Calculated properties

TlCdZrF7 (space group Cmcm, #63); DFT-LDA; computed widest gap near the Fermi level: 4.774 eV; computed gap between filled and empty levels: 4.774 eV
Rb2ZnPo2 (space group Ibam, #72); HSE; computed widest gap near the Fermi level: 1.931 eV; computed gap between filled and empty levels: 1.931 eV
beta-TeI, V(Te)⁰ center (5-fold site), calculated in a cell of 24 atoms; HSE06+D3(BJ); computed widest gap near the Fermi level: 0.825 eV [measured: undoped TeI (β, C2/m): band gap = 0.78 eV (single crystal, thermal gap from conductivity, electrical conductivity vs temperature)]
Tl3OAt (space group P63/mmc), neutral At interstitial, 30-atom cell; r²SCAN; computed widest gap near the Fermi level: 0.856 eV; computed gap between filled and empty levels: 0.289 eV
AuAgC4N4 (space group P2/c); HSE; computed widest gap near the Fermi level: 4.083 eV; computed gap between filled and empty levels: 4.083 eV
gamma-GaSe (space group R3m), Re substituting for Ga (site 2 of 2), 7.14% Re; LAK; computed widest gap near the Fermi level: 0.899 eV; computed gap between filled and empty levels: 0.899 eV [measured: undoped GaSe (R3m): band gap = 2.0 eV]
Ta4Co5Sb5 (space group I-4), Fe substituting for Co (7-fold site), 1 in 10; GGA-PBEsol (remark: doubtful); computed widest gap near the Fermi level: 0.724 eV
NaRhSe2 (space group R-3m), neutral Se-on-Rh antisite, 28-atom cell; r²SCAN; computed widest gap near the Fermi level: 0.807 eV; computed gap between filled and empty levels: 0.000 eV